Simulation summary

| compound | space group | system | functional | remark | result | experiment |
|---|---|---|---|---|---|---|
| rock-salt magnesium monosulfide | - | +1.5% biaxial strain in the (111) plane | GGA-PBEsol | - | volume per atom 18 Å3/atom | unstrained MgS (Fm-3m): volume 17.61 Å³/atom (diffraction) |
| cubic SrF2 | Fm-3m | - | HSE06@PBE | - | calculated electronic band gap 9.1 eV | - |
| CsKMgSe2 | P-4m2, no. 115 | - | r²SCAN | - | incompressibility 26 GPa | - |
| HfMoCo4 | F-43m | - | PET-OMat-S (machine-learned potential) | - | incompressibility 180 GPa | - |
| PtAuSn6Bi2 | C2, no. 5 | - | GGA-PBEsol | - | mean distance d_avg of the 8 nearest atoms from the Pt site 2.830 angstrom | - |
| DyAlO3 | R-3c | - | GGA-PBEsol | - | mass per unit volume 7.827 g/cm³; average nearest-neighbor distance ⟨dNN⟩ 1.958 angstrom; a-axis length 5.259 angstrom; unit-cell edge length c 12.62 angstrom; mean distance d_avg of the 12 nearest atoms from the Dy site 2.626 angstrom | DyAlO3 (perovskite, Pnma): density 7.702 g/cm³ (from unit-cell volume) |
| Sn2Zn3SeTe4 | Cm, no. 8 | - | HSE06@PBE | - | calculated smallest direct gap 0.787 eV | - |
| Ge5Si | P3m1, no. 156 | at 0.5 GPa | Tersoff (force field) | without LO-TO splitting | maximum zone-center phonon frequency (no LO-TO splitting) 428 cm-1 | - |
| 1T-PtSe2 | P-3m1 | - | PBE+D3(BJ) | - | a-axis length 3.773 angstrom; unit-cell edge length c 4.806 angstrom; mass per unit volume 9.894 g/cm³; average nearest-neighbor distance ⟨dNN⟩ 2.526 angstrom; shortest Pt–neighbor distance in the first coordination shell 2.526 angstrom; largest Pt–ligand distance in the first coordination shell 2.526 angstrom | a = 3.728, c = 5.081 Å (1T), density 9.53 g/cm³ |
| TiPtSTe3 | - | two-dimensional crystal, +1.5% biaxial strain in its plane | PET-OMat-S (machine-learned potential) | - | elastic strain energy 3.191 meV per atom; average in-plane stress σ2D (+ tensile, − compressive) 0.844 N/m | - |
| HfSnS4 | P3m1, no. 156 | - | GW (G0W0 from PBE) | - | calculated electronic band gap 2.2 eV | - |
| tetragonal LaVO4 | I41/amd | +2% biaxial strain in the (100) plane | LDA | - | volume per atom 15 Å3/atom | unstrained LaVO4 (P21/c): volume 13.90 Å³/atom (293 K, diffraction) |
| BaY2HfO6 | R32 | - | MACE-MPA-0 (machine-learned potential) | - | volume per atom 16 Å3/atom | - |
| SiTiN2F2 | Cmmm, no. 65 | - | LDA | doubtful: it includes the strain energy of another functional's geometry | heat of formation -1.8 eV atom⁻¹ | - |
| CoCu | C2/m, no. 12 | C2/m order | EAM (force field) | - | Hill shear modulus 60.65 GPa; Young's modulus (Voigt–Reuss–Hill average) 158.5 GPa; highest Γ-point phonon frequency of the simulation cell 301.4 cm-1; E − E(Cm ordering) 0.398 meV per atom; VRH Poisson's ratio 0.306; longitudinal wave speed cL in a polycrystal 4.950 km/s | - |
| LaBiSc2O6 | R32, no. 155 | on the lattice of LaBiAl2O6 | GGA-PBE | - | calculated smallest direct gap 2.230 eV | - |